First-principles data

HSE06 predicts that Ag₂SSe₃SiZn [Cm] (-2.4% biaxial strain in the (001) plane) has a calculated band gap of 2.00 eV.
WC predicts that InO₃Sc [P6₃/mmc] has a calculated band gap of 2.33 eV.
mBEEF predicts that ordered Zr₀.₃₇₅Hf₀.₆₂₅Si [Pm] has a calculated band gap of 0.00 eV.
HSE06+D3 predicts that Bi₂OS₂ [P4/nmm] has a calculated band gap of 1.28 eV. As measured, it has a band gap of 0.99 eV (tetragonal layered, CeOBiS2 type, powder, diffuse reflectance).
TASK gives CCr [I4₁/amd] a calculated band gap of 0.00 eV.
HSE06 predicts that Cu2SnTe3 [Imm2] (+1.5% biaxial strain in the (010) plane, other dimensions held) (remark: doubtful) has a calculated band gap of 0.24 eV.
LDA gives ordered Sn₀.₈Ge₀.₂S₀.₈Se₁.₂ [P3m1] (+3.6% uniaxial strain along [0001], other dimensions held) a calculated band gap of 0.00 eV.
r2SCAN gives Au₄BiIn₂Sb [Amm2] (-0.8% uniaxial strain along [010]) a calculated band gap of 0.00 eV.
PBEsol+DMFT gives TiTa7 [P4/mmm] (-1% uniaxial strain along [001]) a calculated band gap of 0.00 eV.
PBEsol+DMFT predicts that B₆CaCrV [Imm2] (-1.6% biaxial strain in the (001) plane) has a calculated band gap of 0.00 eV.
HSE06 predicts that Ca3Nb2O8 [R-3m] has a calculated band gap of 5.79 eV.
HSE06 gives O₈V₂Zn₃ [R3̄m] (+2% biaxial strain in the (0001) plane, other dimensions held) a calculated band gap of 4.55 eV. In experiments on unstrained O8V2Zn3 (Cmce), the band gap is 2.96 eV (powder, UV-vis absorption edge with integrating sphere).
evGW0@r2SCAN predicts that He [Fm3̄m] (at 4 GPa) has a calculated band gap of 28.02 eV.
HSE06 predicts that Ba₃OP₂Zn [P4/mmm] (at 1.5 GPa) has a calculated band gap of 1.13 eV.
r2SCAN gives C₄CrTa₂Zr [R3m] a calculated band gap of 0.00 eV.
PBEsol+DMFT predicts that CrGaIrRu [R3m] (-2% uniaxial strain along [1-100]) has a calculated band gap of 0.00 eV.
HSE06 predicts that MgPbSSe [R3m] (R3m order with 25% unlike pairs) has a calculated band gap of 0.65 eV.
B1WC gives CrO₆Sr₂Ta [P4/mbm] (spins alternating (100) planes) a calculated band gap of 1.77 eV.
HSE06+D3 predicts that C₁₈H₁₀Cl₂O₂S₂ [P1̄] (+1.5% uniaxial strain along [100], other dimensions held) has a calculated band gap of 2.08 eV. In experiments on unstrained C18H10Cl2O2S2 (P-1), the optical gap is 2.08 eV (295 K, optical spectroscopy).
rev-vdW-DF2 gives AlCl₆Y [C2] (+1% biaxial strain in the (001) plane) a calculated band gap of 4.32 eV.
rev-vdW-DF2 predicts that ordered SnS₀.₇₅Se₀.₂₅ [Amm2] (on the lattice of Pb4S3Se) has a calculated band gap of 0.62 eV. As measured, SnS0.75Se0.25 (alloy, orthorhombic, Pnma) has a smallest direct gap of 1.2 eV (film, UV-Vis transmission).
HSE06 predicts that BrCsI [C2/m] (C2/m order with 50% unlike pairs) has a calculated band gap of 3.14 eV.
HSE06 predicts that a sheet of HfSnSSe3 has a calculated band gap of 0.53 eV.
PBEsol+DMFT predicts that Fe₂NiPdTe₈ [C2/m] has a calculated band gap of 0.00 eV.
PBEsol gives AlGe₃Ni₄Y₂ [P4̄m2] (-3% uniaxial strain along [100]) a calculated band gap of 0.00 eV.
HSE06 predicts that Al₄Ti [I4/m] has a calculated band gap of 0.00 eV.
PBEsol gives CoRuSi₄ [R3̄m] (at 15 GPa) a calculated band gap of 0.00 eV.
rVV10 predicts that C₇H₈O₂Te [P1̄] (+0.75% uniaxial strain along [010]) has a calculated band gap of 1.86 eV.
HSE12s gives A15 V3Sn [Pm-3n] (-0.5% biaxial strain in the (111) plane) a calculated band gap of 0.00 eV. In experiments on unstrained V3Sn (A15, Pm-3n), the band gap is 0 eV (a metal, no gap).
PBEsol gives K2VCl3F [Immm] (no spin) a calculated band gap of 0.00 eV.
r2SCAN+D3(BJ) gives HfS₃ [Cmcm] (+1% biaxial strain in the (010) plane) a calculated band gap of 1.29 eV. In the lab, unstrained HfS3 (ZrSe3 type, P21/m) shows an optical gap of 2.8 eV (optical absorption).
AM05 predicts that D022 NbPd₃ (at 2 GPa) has a calculated band gap of 0.00 eV.